Simulation summary

At the GGA-PBEsol level, Zr₄SiC in Imma, no. 74 (+0.8% (001) biaxial strain) shows a longest center-to-vertex distance in the Si coordination polyhedron of 2.573 angstrom and an out-of-plane strain normal to (001) of -0.966 %. At the GGA-PBE level, Si₂GeP₄ in P2₁/m, no. 11 shows a crystallographic density Dx of 2.660 g/cm3, a mean nearest-neighbor separation of 2.272 angstrom, an a-axis lattice constant of 9.788 angstrom, a unit-cell edge length b of 3.727 angstrom, a cell parameter along the c axis of 9.931 angstrom and a conventional unit-cell parameter β of 119.5 deg. At the rVV10 level, Ge3HfNb2O9 in P4mm shows a crystallographic density Dx of 5.812 g/cm3, a mean nearest-neighbor separation of 2.043 angstrom, an a-axis lattice constant of 4.074 angstrom, a cell parameter along the c axis of 12.50 angstrom and an average distance from the Nb site to the atoms in its nearest-neighbour shell of 1.832 angstrom. According to GGA-PBE, Sc₂ZrAs₂Se₂ in Pmmm, no. 47 has an average DOS within approximately ±0.2 eV of the Fermi level of 0.376 states/eV per atom. At the GGA-PBEsol level, CaH₁₂O₆I₂ in P321, no. 150 shows an E_form of -1.23 eV atom⁻¹. According to PBE+D4, cubic aluminum monophosphide has a calculated lowest direct bandgap of 3.352 eV. Experimentally, it has a smallest direct gap of 3.6 eV (298 K). At the optB88-vdW level, WMo2ReS8 in Pmm2 (+1.5% uniaxial strain along [001]) shows an average DOS within approximately ±0.4 eV of the Fermi level of 0.244 states/eV per atom, an energy relative to the unstrained structure of 2.159 meV atom⁻¹ and a uniaxial stress (tension positive) of 2.468 GPa. According to GGA-PBEsol, SnPbSeTe in Cm, no. 8 (remark: doubtful: the gap is so narrow that the bands may be crossed or inverted) has a calculated band-gap energy of 0.04 eV. According to PBE+U, ordered W₀.₇₅Mo₀.₂₅O₃ in P4, no. 75 has an electron effective mass of 0.28 mₑ. At the GGA-PBE level, CaPbTe₂ in P4/mmm, no. 123 (+0.8% (001) biaxial strain) shows an electron effective mass of 0.14 mₑ. At the SCAN level, C15 TaV₂ shows an average DOS within approximately ±0.2 eV of the Fermi level of 1.286 states/eV per atom. At the GGA-PBE level, Sr₂MgReS₆ in Fm-3m, no. 225 (input structure in space group I4/mmm) shows an average DOS within approximately ±0.2 eV of the Fermi level of 0.668 states/eV per atom and a total-energy difference E − E_Fm-3m of 0.00 meV atom⁻¹. According to GFN1-xTB (tight binding), Si₂CGe in Pm, no. 6 (+0.8% axial strain in the [001] direction) has an average DOS within approximately ±0.2 eV of the Fermi level of 0.060 states/eV per atom, an energy relative to the unstrained structure of 0.576 meV atom⁻¹ and a uniaxial stress (tension positive) of 1.312 GPa. At the PET-OMat-S (machine-learned potential) level, MnCoB₂ in Amm2, no. 38 shows a compression modulus of 246 GPa. At the GW (G₀W₀@PBEsol) level, Ga₃PAs₂ in P3m1, no. 156 (+1.5% biaxial strain in (0001), no Poisson relaxation) shows a calculated band-gap energy of 0.92 eV. According to GFN1-xTB (tight binding), Pb2SiSe4 in P21/c (+0.75% biaxial strain in the (001) plane) has a volume of 25.5 Å³ per atom. In experiments on unstrained Pb2SiSe4 (P21/c), the volume is 27.97 Å³/atom (diffraction). At the GGA-PBE level, GeSi5C6 in P3m1 shows a crystallographic density Dx of 3.661 g/cm3, a mean nearest-neighbor separation of 1.899 angstrom, an a-axis lattice constant of 3.123 angstrom, a cell parameter along the c axis of 15.31 angstrom and an average Ge-site bond length (4 nearest neighbors) of 1.955 angstrom. According to GGA-PBE, Al₃PNSb in Imm2, no. 44 has a volume of 19.0 Å³ per atom. According to GFN1-xTB (tight binding), ordered Si₀.₅Ge₀.₅ in Pmma, no. 51 (+1.2% (100) biaxial strain) has a frequency of the lowest Γ-point optical mode (negative values denote imaginary frequencies) of 86.37 cm^-1. According to PBE+D3(BJ), zinc-blende cadmium(II) selenide in F-43m, no. 216 (-0.75% (111) biaxial strain) has a volume of 28.4 Å³ per atom. As measured, unstrained CdSe (P63mc) has a volume of 28.05 Å³/atom (diffraction). According to GGA-PBE, eta-AuSn₄ in Ccce, no. 68 (-0.75% (001) biaxial strain) (remark: doubtful) has an energy relative to the unstrained structure of 0.252 meV atom⁻¹. At the GGA-PBE level, LuTaO₄ (lutetium orthotantalate) in P2/c, no. 13 (-0.75% axial strain in the [100] direction) (remark: doubtful) shows an electron effective mass of 1.55 mₑ. According to PET-OMat-S (machine-learned potential), 3R-silver aluminium oxide (-3.6% strain along [0001], no Poisson relaxation) has an energy relative to the unstrained structure of 21.99 meV atom⁻¹ and a uniaxial stress (tension positive) of -18.22 GPa. According to r2SCAN meta-GGA, an isolated sheet of TiZr₂S₆ (+2.4% in-plane uniaxial strain perpendicular to the shortest lattice vector, other dimensions fixed) has a valence band maximum below the vacuum level of 6.52 eV. At the GGA-PBE level, HfZr₂S₆ in I4/mmm, no. 139 (remark: doubtful: it includes the strain energy of another functional's geometry) shows an E_form of -1.31 eV atom⁻¹. According to HSE06 hybrid DFT, HfTiO4 in C2/m has a calculated lowest direct bandgap of 4.556 eV. According to GGA-PBEsol, HfNb₂Mo₃N₆ in P-6m2, no. 187 (17% unlike-species pairs, P-6m2 ordering) has an average DOS within approximately ±0.4 eV of the Fermi level of 0.469 states/eV per atom and an E − E(P3m1 ordering) of -0.030 meV atom⁻¹. According to RPBE, Pt₅AgCu₃Al₃ in P2/m, no. 10 (-2% (100) biaxial strain) has an average DOS within approximately ±0.4 eV of the Fermi level of 0.216 states/eV per atom. According to TPSS, Hf₄C₃N in Cmmm, no. 65 has an average DOS within approximately ±0.2 eV of the Fermi level of 0.162 states/eV per atom. According to GGA-PBEsol, TiNbRu2 in P4/mmm (remark: without LO-TO splitting) has a highest phonon wavenumber at q = 0 (without LO–TO splitting) of 298 cm^-1. At the PET-OMAD-S (machine-learned potential) level, In₇PAs₃Sb₃ in Imm2, no. 44 shows a Voigt–Reuss–Hill shear modulus of 21.70 GPa and a Young's modulus (Voigt–Reuss–Hill average) of 56.55 GPa. At the GGA-PBEsol level, Cu₂PbGeS₄ in I-4, no. 82 shows an E_form of -0.30 eV atom⁻¹.